Calculated properties

[DFT (r2SCAN)] BiPt5La2 in P-3m1: magnetic moment = 0.00 μB/atom
[hybrid DFT (HSE06)] MnBAs2O8 in C2: computed band gap = 4.46 eV
[optB86b-vdW] Tl2Ti in R-3m: volume = 22.7 Å³/atom
[r2SCAN+rVV10] Y2HgS4 in I-4m2: formation energy = -1.75 eV/atom
[r2SCAN+U+rVV10] NiBi3O6 in P-1: computed least direct gap = 1.58 eV
[r2SCAN+DMFT at 600 K with a fixed double counting, paramagnetic] Mn2Te3 in P-31c, double counting: fixed, kelvin: 600: paramagnet's gap by DMFT = 0.0 eV, paramagnet's largest lasting local moment along one axis by DMFT = 3.76 μB, largest instantaneous local moment along one axis by DMFT = 3.90 μB
[r2SCAN+U] CuCaO2 in P6122: computed band gap = 0.48 eV [expt.: CuCaO2 (P4/mmm): band gap 1.5 eV]
[DFT (r2SCAN)] IrY2O5 in C2/m (remark: the magnetic order is undecided): largest atomic moment = 0.52 μB, magnetisation = 0.11 T, size of the spin polarisation at Fermi level = 100 %, lead of parallel spins over the best other order = 1 meV per magnetic atom
[DFT (r2SCAN)] Tm3LaSe3S3 in I213: volume = 27.2 Å³/atom
[DFT (r2SCAN)] WAlSr3N5 in C2/c: volume = 17.1 Å³/atom
[DFT (r2SCAN)] MoBiCsSe5 in P1: formation energy = -0.70 eV/atom
[DFT (r2SCAN)] (210) Li2OHCl surface in Pnma: surface energy = 0.30 J/m2
[r2SCAN+U+rVV10, by a search for non-collinear orders] Fe3SbO6 in P-3: net moment with spins free to turn = 0.00 μB per formula unit
[DFT (r2SCAN)] Ba5C2F2 in I4/mmm (remark: the magnetic order is undecided): largest atomic moment = 0.09 μB, magnetisation = 0.08 T, size of the spin polarisation at Fermi level = 18 %
[DFT (r2SCAN)] TiLa2O5 in C2/m: computed least direct gap = 3.14 eV
[r2SCAN+rVV10] Pt3P7 in R-3: computed band gap = 0.00 eV
[DFT (r2SCAN)] ZrCuBa2N3 in Cmcm: formation energy = -0.97 eV/atom
[r2SCAN+U] ScNiCaO4 in Pc: density = 4.33 g/cm³, energy above competing phases = 108 meV/atom
[r2SCAN+rVV10] PtLaPO in P63/mmc: magnetic moment = 0.00 μB/atom
[DFT (r2SCAN)] AlInSr2O5 in P21/m: formation energy = -2.80 eV/atom
[DFT (r2SCAN)] Fe5Sn in P-3m1: volume = 13.1 Å³/atom
[DFT (r2SCAN)] MnBeF6 in P21/m: density = 2.91 g/cm³, energy above competing phases = 17 meV/atom, cohesive energy = 4.44 eV/atom
[DFT (r2SCAN)] In5Mn2Hf4 in P2/m: density = 10.24 g/cm³, energy above competing phases = 30 meV/atom, cohesive energy = 4.20 eV/atom, states at Fermi level = 0.48 per eV per atom
[r2SCAN+U] GaInNi2O5 in Cmcm: volume = 10.0 Å³/atom
[DFT (r2SCAN)] K2FeTe2 in Ibam: magnetic moment = 0.00 μB/atom
[DFT (r2SCAN)] Hf3BC2 in R-3m: formation energy = -0.97 eV/atom
[the learned potential PET-OMATPES, at its own relaxed structure and not DFT's] Mn4Si7 in C2/m: volume in a learned potential, at its own relaxed structure = 11.60 Å³ per atom, formation energy in a learned potential, at its own relaxed structures = -0.283 eV per atom, energy above rivals in a learned potential, at its own relaxed structures = -3 meV per atom [expt.: Mn4Si7 (P-4c2): volume 12.12 Å³/atom (diffraction), formation enthalpy -308.5 kJ/mol (298 K)]
[r2SCAN+U] WZn2O4 in P4122: density = 7.92 g/cm³, energy above competing phases = 77 meV/atom
[optB86b-vdW] Ba5Sb2Te4 in R-3m: formation energy = -1.53 eV/atom
[r2SCAN+U] (012) Tc3Ti5Sr8O24 surface in Pmmm: surface energy = 1.39 J/m2
[DFT (r2SCAN)] (100) Bi8Sr21Br18 surface in Fm-3m: surface energy = 0.33 J/m2
[r2SCAN+U] MoNi2O4 in Fd-3m: volume = 10.9 Å³/atom